First-principles data

According to HSE06, magnesium cadmium tungsten oxide (MgCd$_{2}$WO$_{6}$) (#146) has a volume of 11.6 Å³/atom. At the PET-OMat-S+D3(BJ) (machine-learned potential) level, chalcopyrite-type LiN$_{2}$P shows a mean lattice thermal conductivity at 300 K of 46.55 W/(m K), a lattice thermal conductivity across the c axis at 300 K of 45.42 W/(m K), a lattice thermal conductivity along the c axis at 300 K of 48.80 W/(m K) and a mean lattice thermal conductivity at 300 K with a single isotope of each element of 48.86 W/(m K). According to SG4, the Ag-Cu-Sn compound AgCuSn (#9) has a density of states within about 0.2 eV of the Fermi level of 0.280 states/eV per atom. In the lab, CdS (P63mc) shows a volume of 25.12 Å³/atom (diffraction). According to OFR2, wurtzite CdS (P63mc) has a volume of 25.0 Å³/atom.